Calculations on Sr₂TiMnO₆ (#123) (-0.8% (001) biaxial strain) with PBEsol (remark: not the ground state) yield a largest spin moment on one atom of 2.558 μB, an energy relative to the unstrained cell of 1.868 meV/atom and a mean in-plane stress, positive in tension of -3.213 GPa. Calculations on titanium dioxide-II (#60) (+0.5% (010) biaxial strain) with Buckingham (force field) yield a volume of 10.1 Å³ per atom. In experiments on unstrained TiO2 (P42/mnm), the volume is 10.41 Å³/atom (diffraction). With PET-OMat-S (machine-learned potential), we obtain for ZrNbIr₂ (#38) a bulk modulus of 209 GPa. Calculations on CdHg₇S₆Te₂ (#156) with PET-OMat-S (machine-learned potential) yield a formation energy of -0.17 eV per atom.